potassium niobate (KNbO$_3$) (No. 221) by revPBE → lowest zone-centre optic mode frequency (negative when imaginary) -271.4 cm-1
NbVN2 (P3m1), +0.5% biaxial strain in the (0001) plane by PBE → calculated electronic band gap 0.00 eV
Ga3AlAs4 (Pc) by HSE06@PBE → calculated electronic band gap 1.43 eV [experimental value: Ga0.75Al0.25As (alloy, F-43m): band gap 1.81 eV (film, 300 K, direct, reflectivity)]
W$_3$MoSe$_8$ (No. 187), ε = +3% along [11$\bar{2}$0], all other strain components zero by r²SCAN+rVV10 → hole eff. mass (directional harmonic avg.) 0.839 mₑ
beta-antimony telluride, under 2 GPa by PBE+D3(BJ) → atomic volume 29.2 Å^3/atom [experimental value: Sb2Te3 (R-3m) at ambient pressure: volume 31.97 Å³/atom (302 K, diffraction)]
WMoS3Se (P3m1), -1.6% biaxial strain in the (0001) plane by LDA → atomic volume 17.1 Å^3/atom
NbV$_2$MoO$_6$ (No. 146) by SCAN (remark: doubtful) → magnetic moment 0.30 μB/atom
MgCd2ZnO4 (P3m1) by MACE-MPA-0 (machine-learned potential) → incompressibility 101 GPa
TiGaAl$_2$Sb$_4$ (No. 115) by PBE → incompressibility 47 GPa
zinc-blende SiGe, -1.5% (001) biaxial strain by GFN1-xTB (tight binding) → lowest zone-centre optic mode frequency (negative when imaginary) 340.8 cm-1
WNbVSi$_6$ (No. 3) by PBE (remark: doubtful: the k-mesh, or the interpolation on it, may be too coarse) → D(E) averaged from about 0.2 eV below to about 0.2 eV above E$_F$ 0.378 states/eV per atom
AgIn (No. 12) by PBEsol → cell parameter a 5.298 Å, b 3.317 Å, cell length c 4.910 Å, calculated density 9.205 g/cc, avg. NN distance r$_{NN}$ 2.881 Å, conventional-cell β 111.4 degrees
WNbTe₄, atomically thin sheet, -1% in-plane biaxial strain by PBEsol → D(E) averaged from about 0.2 eV below to about 0.2 eV above E$_F$ 0.268 states/eV per atom, strain energy per atom 3.024 meV/atom, average in-plane stress (tensile positive) -1.290 N/m
B$_2$NSb (No. 8) by PBEsol → calculated electronic band gap 0.00 eV
Al4P3As (Amm2), -1.2% uniaxial strain along [010] by GFN1-xTB (tight binding) → atomic volume 21.3 Å^3/atom
Zn$_2$SSe (No. 156), ε = +1% along [0001], all other strain components zero by HSE06@PBE → calculated minimum direct band gap 2.417 eV
CsCl-type rhodium aluminide by r²SCAN → incompressibility 217 GPa
Sn2HfZrO6 (P4/mmm) by PBE → lowest zone-centre optic mode frequency (negative when imaginary) -170.7 cm-1, relative permittivity ε$_r$ (electronic contribution, averaged over directions) 7.534
GaAlAsSb (No. 160), under 3 GPa by PET-MAD-S 1.6 (machine-learned potential) (remark: without LO-TO splitting) → maximum zone-center phonon frequency (no LO-TO splitting) 344 cm-1
SnSi7C8 (R3m) by GFN1-xTB (tight binding) → electron effective mass m* 0.73 mₑ
lead metaniobate (PbNb$_2$O$_6$) (No. 146), +1.5% (0001) biaxial strain, out-of-plane dimension fixed by PBEsol → avg. NN distance r$_{NN}$ 1.975 Å, shortest Pb nearest-neighbour distance 2.300 Å, maximum first-shell Pb–neighbour separation r$_{max}$ 3.016 Å
SrPbSn2O6 (P4/mmm) by SCAN → calculated electronic band gap 2.14 eV
Li$_4$YNbN$_4$ (No. 10) by PBEsol → atomic volume 10.1 Å^3/atom
CoNiSi$_4$ (No. 123), +2% (001) biaxial strain, out-of-plane dimension fixed by GFN1-xTB (tight binding) → strain energy per atom 9.053 meV/atom, mean biaxial stress (tension positive) 4.805 GPa